Simulation summary

r2SCAN+D3(BJ) predicts that B2Cl3I3 (space group P-6) has a m_e* of 1.93 m_0.
PBEsol predicts that In₄Si₃GeO₁₄ (space group R-3m, #166) has a hole effective mass (harmonic mean over directions) of 3.048 m_0 and a median photon energy of the optical transitions of 9.656 eV.
PET-OMat-S (machine-learned potential) predicts that WCo₇ (space group Fm-3m, #225) has a formation energy per atom of 0.1 eV per atom.
PBEsol predicts that V₂IrNi₂Si₄ (space group P3m1, #156) has a mean atomic volume of 14 Å3/atom.
HSE06 gives BaNiGa₂ (space group Cmcm, #63) (+3.38% shear strain between [001] and [010]) a calculated electronic band gap of 0.0 eV.
PET-OMat-S (machine-learned potential) predicts that Co7Al (space group Fm-3m) has an aggregate compressional wave velocity V_P of 5.518 km/s, a shear sound speed (polycrystalline) of 3.033 km/s and a θ_D from elastic constants of 451.7 K.
HSE06+D3(BJ) gives hexagonal GaTe (space group P63/mmc) (at 4 GPa) a calculated minimum direct energy gap of 1.673 eV. Measurements on GaTe (P63/mmc) find a smallest direct gap of 1.45 eV (film, optical transmission).
r2SCAN+D3(BJ) gives C₂H₄N₂Te₂ (space group P2₁/c, #14) (on the lattice of C2H4N2Se2) a calculated electronic band gap of 0.9 eV.